Simulation summary

r2SCAN+rVV10 run on Pd4BiAs3 (Imm2) finished: density = 9.79 g/cm³, energy above competing phases = 38 meV/atom, cohesive energy = 4.01 eV/atom, states at Fermi level = 0.41 per eV per atom
HSE06 run on Cd2SbAs2I (No. 15) finished: calculated band gap = 1.73 eV
HSE06, with r2SCAN's spin-orbit correction run on SrLuCuS3 (Cmcm) finished: calculated band gap in the photodiode = 2.23 eV
HSE06 run on LuGaN2 (Pna21) finished: calculated band gap = 3.62 eV
r2SCAN run on MgZn2BeO4 (No. 121) finished: volume = 10.3 Å³/atom
the Boltzmann equation for a metal (r2SCAN, scaled by Ziman's formula, with PBEsol's spin-orbit correction) run on SrGaSn (No. 194) finished: phonon-limited resistivity at 77 K by Ziman's formula = 15.24 μΩ cm
HSE06 run on Cd5OS4 (No. 119) finished: calculated band gap = 1.72 eV
r2SCAN run on Ti3PtC (Cmcm) finished: density = 8.25 g/cm³, energy above competing phases = 34 meV/atom, cohesive energy = 6.37 eV/atom, states at Fermi level = 0.49 per eV per atom
HSE06 with independent particles run on TiGeO4 (No. 65), wavelength: 589 finished: absorption coefficient at 589 nm on HSE06's bands = 0 per μm, electronic permittivity by independent particles on HSE06's bands = 4.55, Abbe number on HSE06's bands = 24.9
r2SCAN run on Zr2NiGa3 (Cm) finished: shear modulus = 76 GPa, Young's modulus = 191 GPa
r2SCAN+U run on ErCrO4 (No. 141) finished: bulk modulus = 148 GPa
PBE0 run on rock salt barium monoxide finished: electronic permittivity = 3.66, lowest optical vibration at Γ = 100 cm⁻¹, highest vibration at Γ, with the longitudinal shift = 410 cm⁻¹ [measured: electronic permittivity 3.83]
r2SCAN run on Sc2MoO6 (P42/mnm) finished: formation energy = -3.06 eV/atom
HSE06 run on matlockite-type barium fluoroiodide finished: formation energy = -3.08 eV/atom
r2SCAN run on CdAlSbTe (No. 25) finished: formation energy = -0.35 eV/atom
HSE06 run on RbAuSe (No. 63) finished: calculated band gap = 2.66 eV
r2SCAN run on LuAlSi (No. 63) finished: magnetic moment = 0.00 μB/atom
G₀W₀@r2SCAN run on Ta3Te2 (No. 139) finished: lifetime of electrons at 2 eV by G0W0 = 7.2 fs, inelastic mean free path of electrons at 2 eV by G0W0 = 2.72 nm, inelastic mean free path of electrons at 5 eV by G0W0 = 0.8 nm, lifetime of holes at 2 eV by G0W0 = 7.3 fs, inelastic mean free path of holes at 2 eV by G0W0 = 2.4 nm
r2SCAN run on Rb2PdF5 (No. 123) finished: largest atomic moment = 0.41 μB, magnetisation = 0.00 T, lead of parallel spins over the best other order = -56 meV per magnetic atom
r2SCAN+D4 run on TiSe5 (Cmcm) (remark: only rough, in a semimetal) finished: ratio of the second-greatest to the greatest of the three principal plasma energies = 0.57
Boltzmann equation in r2SCAN run on Zn2ZrO4 (No. 95) finished: share of the lattice thermal conductivity that is tunnelling between modes at 300 K by the Boltzmann equation in r2SCAN = 17.32 %, ratio of the best direction's lattice thermal conductivity to the worst's at 300 K by the Boltzmann equation in r2SCAN = 1.15, lattice thermal conductivity in its worst direction at 300 K by the Boltzmann equation in r2SCAN = 3.40 W/(m K), mean width of the phonons, as a share of their frequency, at 300 K by the Boltzmann equation in r2SCAN = 4.43 %, mean lattice thermal conductivity in r2SCAN at 300 K = 3.57 W/(m K)
an optimally tuned hybrid (PBE-based, with a spin-orbit correction) run on sinnerite (Cu6As4S9) finished: calculated excess of the least direct gap over the band gap, by the optimally tuned hybrid = 0.04 eV
r2SCAN run on Heusler Ni2VAl, (110) facet, spin polarisation off finished: surface energy = 2.11 J/m2
r2SCAN run on Sc2Sn2O7 (No. 14) (remark: without LO-TO splitting) finished: highest zone-center phonon = 970 cm-1
r2SCAN, harmonic run on CuZnScTe3 (No. 12), element: Cu finished: lowest optical phonon at Γ (negative if imaginary) by r2SCAN = 40 cm⁻¹, highest phonon at Γ without the LO shift by r2SCAN = 247 cm⁻¹, lowest phonon among the waves that double the cell (negative if imaginary) by r2SCAN = 19 cm⁻¹, most imaginary phonon (negative, or 0 if there is none) by r2SCAN = 0 cm⁻¹, top of the phonon spectrum by r2SCAN = 259 cm⁻¹, mean phonon frequency by r2SCAN = 126 cm⁻¹
r2SCAN run on CaNiGe2 (No. 63) finished: density = 5.56 g/cm³, energy above competing phases = -12 meV/atom, cohesive energy = 4.19 eV/atom, states at Fermi level = 0.42 per eV per atom
r2SCAN+rVV10 run on CaBi4S7 (C2/m) finished: volume = 25.5 Å³/atom
r2SCAN run on Nb3Pd (No. 65), (112) facet finished: surface energy = 2.20 J/m2
the bands' velocities (r2SCAN, with PBEsol's spin-orbit correction) run on Zr5CuPb3 (No. 193) finished: plasma energy in r2SCAN, with any correction for spin-orbit coupling = 2.61 eV
r2SCAN+rVV10 run on lead diselenide (No. 166) finished: density = 7.67 g/cm³, energy above competing phases = 299 meV/atom, cohesive energy = 2.98 eV/atom, states at Fermi level = 0.52 per eV per atom
r2SCANh run on MgCdSi2P4 (No. 82) finished: electronic permittivity = 8.19, lowest optical vibration at Γ = 94 cm⁻¹, highest vibration at Γ, with the longitudinal shift = 521 cm⁻¹
G₀W₀@r2SCAN run on Sr5Nb5O17 (Pnnm) finished: narrowing of the bands at the Fermi level by G0W0 from r2SCAN = -8 %, occupied bandwidth by G0W0 from r2SCAN = 0.65 eV, quasiparticle weight Z at the Fermi level by G0W0 from r2SCAN = 0.602